DFT results

TaMoS3Se in P3m1, P atom occupying a S lattice site (PS) (site 1 of 3), 1/12 substitution by r2SCAN+D3(BJ) -> average DOS within approximately ±0.4 eV of the Fermi level 0.327 states/eV per atom
InGaS3 in R32, (10-10) surface, 3.7 Å film by DFT (PBE) -> IP 6.28 eV
Sr2CoH6 in Fm-3m, (111) surface, 12.9 Å film by DFT (PBEsol) -> work function Φ 1.22 eV
MnFeGaAs in P21 by DFT (PBEsol) -> lattice constant a 4.640 Å, unit-cell parameter b 4.628 Å, c lattice constant 4.685 Å, volumetric mass density 8.438 g/cm³, average nearest-neighbor distance 2.351 Å, lattice parameter β (conventional cell) 92.27 degrees
Mo2CuNiAl8 in P4/mmm by DFT (PBEsol) -> lattice constant a 6.106 Å, c lattice constant 5.516 Å
hcp Au in P63/mmc, (0001) surface, 7.3 Å film by DFT (PBE) -> work function Φ 5.26 eV [observed: Au (Fm-3m): work function = 5.1 eV (approximate value)]
ZrSiO4 in P2 by DFT (PBEsol) -> formation energy from the elements -3.02 eV per atom [observed: ZrSiO4 (phase not stated): formation enthalpy = -3.5125 eV/atom (298 K)]
alpha-SnSe in Pnma, 2D sheet, number of layers: 3 by rev-vdW-DF2 -> electron affinity χ 3.83 eV [observed: SnSe (orthorhombic (GeS-type, Pnma)): electron affinity = 4.03 eV ((100) face, photoemission plus optical absorption)]
Zr2CAl MAX phase in P63/mmc, (10-10) surface, 11.4 Å film by DFT (PBEsol) -> average nearest-neighbor distance 2.393 Å, slab thickness between the outermost nuclei 9.914 Å, minimum interatomic distance 2.197 Å
MoAs in I41md by DFT (PBEsol) -> lattice constant a 3.326 Å, c lattice constant 11.50 Å, volumetric mass density 8.918 g/cm³, average nearest-neighbor distance 2.535 Å, minimum interatomic distance 2.535 Å
NbCo2 in Fd-3m by RPBE -> average DOS within approximately ±0.4 eV of the Fermi level 1.507 states/eV per atom
Ga2AlP3 in I-4m2, (100) slab, 7.7-Å-thick slab by HSE06@PBE -> calculated E_gap 2.00 eV
elpasolite Rb2NaCoF6 by DFT (PBE) -> largest atomic spin magnetic moment 3.098 μ_B
SrCd in Pm-3m, (110) surface, 14.0 Å film by DFT (PBEsol) -> average DOS within approximately ±0.2 eV of the Fermi level 0.746 states/eV per atom
ordered InP0.5As0.5 in Pmn21, (100) slab, 6.4-Å-thick slab by DFT (PBEsol) -> IP 5.04 eV
Na2Li2ScNbN4 in Pm by DFT (PBEsol) -> formation energy from the elements -0.86 eV per atom